DFT-r2SCAN run on SnCdSeTe (No. 123), cell parameters taken from SnGeSeTe finished: density of states N(E) averaged over approximately EF ± 0.2 eV = 0.178 states/eV per atom, average vF = 7.602 10⁵ m/s
MACE-MPA-0 (machine-learned potential) run on ScMnO3 (scandium manganese oxide) (No. 167) finished: cell volume per atom = 11.0 Å^3/atom
SevenNet-0 (machine-learned potential) run on L12 ScIn3 finished: E_f = -0.33 eV/atom
DFT-PBEsol run on TiW6 (Fmmm) finished: E_f = -0.03 eV/atom
DFT-PBE run on intermetallic La2MnGa10 (No. 139) finished: E_f = -0.40 eV/atom
DFT-PBE run on HfSnSi2O8 (No. 47) (remark: doubtful: it includes the strain energy of another functional's geometry) finished: relative energy E_rel (reference: Immm ordering) = -7.280 meV atom⁻¹
DFT-PBEsol run on L12 Fe3Ga, biaxially strained by +0.75% in the (001) plane finished: cell volume per atom = 11.9 Å^3/atom [experiment: unstrained Fe3Ga (Pm-3m): volume = 12.45 Å³/atom (diffraction)]
DFT-PBE run on 2H-copper indium oxide, biaxially strained by -1.6% in the (11-20) plane finished: E_strained − E_unstrained = 5.942 meV atom⁻¹, average in-plane stress (tensile positive) = -4.057 GPa
B3LYP run on lutetium orthoniobate (LuNbO4) (No. 115) finished: theoretical E_gap = 3.34 eV
DFT-PBE run on rock salt zinc monoxide, biaxially strained by -1% in the (001) plane finished: cell volume per atom = 10.0 Å^3/atom [experiment: unstrained ZnO (P63mc): volume = 11.90 Å³/atom (293 K, diffraction)]
PET-OMAD-S (machine-learned potential) run on HfSi7C8 (No. 6) finished: cell volume per atom = 11.0 Å^3/atom
DFT-PBEsol run on NbSi5C3Ge3 (No. 156), biaxially strained by +3.6% in the (0001) plane finished: density of states N(E) averaged over approximately EF ± 0.4 eV = 0.272 states/eV per atom